Computed values

Be3CuO4 (space group #38) by GGA-PBEsol => density of states within about 0.2 eV of the Fermi energy 0.319 states/eV per atom, spin polarisation in the vicinity of the Fermi level -70.69 %, maximum local spin moment 0.570 μB
LaLuTi2O6 (space group #121) by SevenNet-0 (machine-learned potential) => formation energy -3.2 eV per atom
GaAl2P2As (space group #156) by GGA-PBE => formation energy -0.5 eV per atom
InGaSb2 (space group P3m1), +1.5% uniaxial strain along [1-100] by GGA-PBE => cell parameter a 4.579 Å, lattice constant c 7.459 Å, ρ 5.301 g cm⁻³, average nearest-neighbor distance 2.748 Å, minimum distance from In to its nearest neighbors 2.827 Å, distance from indium to the furthest atom in its first coordination sphere 2.874 Å
AuNi3 (space group R-3m) by PET-OMat-S (machine-learned potential) (remark: without LO-TO splitting) => highest phonon wavenumber at q = 0 (without LO–TO splitting) 273 cm^-1
tetragonal lithium indium oxide by r²SCAN => calculated Eg (direct) 3.218 eV
ilmenite-type MgSnO3 (space group R-3) by PET-MAD-S 1.6 (machine-learned potential) => cell volume per atom 11 Å³ per atom
Co2Ag3Cu11 (space group #156) by MACE-MPA-0 (machine-learned potential) => Hill shear modulus 42.77 GPa, aggregate Young's modulus Y (VRH) 114.9 GPa, C11 195.2 GPa, C12 117.3 GPa, C13 69.79 GPa, C33 202.0 GPa
HfTi3O8 (space group C2/m) by GGA-PBEsol => minimum distance from Ti to its nearest neighbors 1.937 Å, distance from titanium to the furthest atom in its first coordination sphere 2.013 Å
WNbSe2Te2 (space group #156), -0.8% isotropic strain within the (0001) plane by rev-vdW-DF2 => E(ε) − E(0) 1.729 meV per atom, average in-plane stress (tensile positive) -1.336 GPa
wurtzite InAs (space group P63mc) by r2SCAN+D3(BJ) => cell volume per atom 28 Å³ per atom; vs lab value: InAs (F-43m): volume 27.79 Å³/atom (diffraction)
RuCu2Co3 (space group #156) by MACE-MPA-0 (machine-learned potential) => C44 63.56 GPa, Poisson's ratio from the Hill-averaged bulk and shear moduli 0.314, longitudinal sound velocity vl (polycrystalline) 5.551 km s⁻¹, transverse wave speed cT in a polycrystalline solid 2.892 km s⁻¹, Debye temperature from elastic constants 422.5 K
MgGeO3 (space group R32), +1.6% biaxial strain in the (11-20) plane by rigid-ion Morse (force field) => cell volume per atom 10 Å³ per atom; vs lab value: unstrained MgGeO3 (C2/c): volume 10.88 Å³/atom (293 K, diffraction)
Si3C2Ge (space group #156), P = 8 GPa by GGA-PBEsol => volume change -4.248 %
CeLaTa2Te2 (space group P4mm) by GGA-PBE => cell parameter a 4.154 Å, lattice constant c 10.27 Å, ρ 8.401 g cm⁻³, average nearest-neighbor distance 3.028 Å
Al3PAsSb (space group #156) by PET-OMat-S (machine-learned potential) => cell volume per atom 25 Å³ per atom
Ta2CN (space group #8) by GGA-PBEsol => cell volume per atom 11 Å³ per atom
PtNiSi (space group #216), -3% isotropic strain within the (110) plane by GGA-PBEsol => density of states within about 0.2 eV of the Fermi energy 0.453 states/eV per atom, mean Fermi speed 6.084 10⁵ m/s, average in-plane stress (tensile positive) -9.219 GPa
arsenopyrite-type cobalt diantimonide by MACE-MPA-0 (machine-learned potential) => formation energy -0.2 eV per atom; vs lab value: formation enthalpy -54 kJ/mol (298 K)
KLiH2S2 (space group P-4m2), at 12 GPa by GGA-PBEsol => volume change -31.07 %
Zr4Cu4HgGe (space group #65), +0.5% isotropic strain within the (010) plane by SevenNet-0 (machine-learned potential) => E(ε) − E(0) 0.397 meV per atom, average in-plane stress (tensile positive) 0.729 GPa
platinum silicide (PtSi) (space group #216), P = 12 GPa by r²SCAN => density of states within about 0.2 eV of the Fermi energy 0.369 states/eV per atom, mean Fermi speed 10.24 10⁵ m/s
Hf3In2Ga3 (space group #187) by GGA-PBE => formation energy -0.2 eV per atom
TaMn6Al3As3 (space group #187), -2.4% isotropic strain within the (0001) plane by GGA-PBEsol => strain perpendicular to the (0001) plane 0.721 %